Computed values

crystal, symmetry, experimental value, functional, atomic volume [A^3/atom]
NaBa3N, P63/mmc, -, r2SCAN, 44.0
CaV4Se8 (calcium vanadium selenide), F-43m, -, r2SCAN, 22.9
ScAsO3, R3m, -, HSE06, 14.6
Sr7GeN6, Pbcn, "volume 18.76 Å³/atom (293 K, diffraction)", r2SCAN, 18.7
CuZnGa4 intermetallic, P4/mmm, -, r2SCAN, 16.2
thortveitite-type Sc2Ge2O7, -, -, r2SCAN, 12.5
CoSbTe, P2/m, -, r2SCAN+rVV10, 20.7
Bi2O2Se, I4/mmm, volume 18.49 Å³/atom (diffraction), HSE06, 18.4
Cr2F5 (chromium fluoride), C2/c, volume 12.87 Å³/atom (diffraction), r2SCAN+U, 12.8
luzonite-type In0.25Ga0.75N, -, -, HSE06, 12.3
Mn5Ge3 (manganese germanide), P6_3/mcm, -, r2SCAN+rVV10, 13.8
2H-AgCoO2, P63/mmc, -, r2SCAN, 10.9
TaNbO5 (tantalum niobium oxide), Pnma, -, r2SCAN+rVV10, 17.8
Ti2AlC MAX phase, P6_3/mmc, -, PBEsol, 13.6
Cu3HgTe2, C2/m, -, r2SCAN+rVV10, 22.4
K4RuO5 (potassium ruthenium oxide), C2, -, r2SCAN, 17.9
MgTiNi intermetallic, P4/nmm, -, r2SCAN, 15.7
Mg3Fe3(PO4)4, P1, -, r2SCANh, 12.3
SrCuO2(O2), P-1, -, r2SCAN+U, 13.3
SrCaMgBi2, Cmc21, -, r2SCAN+rVV10, 32.6
perovskite LaWN3, -, -, HSE06+D3, 12.4
La3AsS6, Cmc2_1, -, r2SCAN+rVV10, 27.1
Cu2ZnSnSe2S2, Pmn2_1, -, r2SCAN, 21.4
BaCeN2 (barium cerium nitride), P6_3/mmc, -, r2SCAN, 18.4
TiMo4 intermetallic, R-3m, -, r2SCAN, 15.6
ZnBeTe2, P-4m2, -, r2SCAN, 25.6
Ca3Ga2Ge3O12 garnet, -, "volume 11.51 Å³/atom (300 K, diffraction)", r2SCANh, 11.4
BaH(OH), P4/nmm, -, r2SCAN, 14.0
Ti3V, Cmcm, -, r2SCAN, 16.9
ErSiO, P-3m1, -, r2SCAN+rVV10, 16.9
Cu2HgGeTe3S, Cm, -, r2SCAN+rVV10, 25.9
Pd5B3 (palladium boride), I4/mcm, -, r2SCAN, 11.4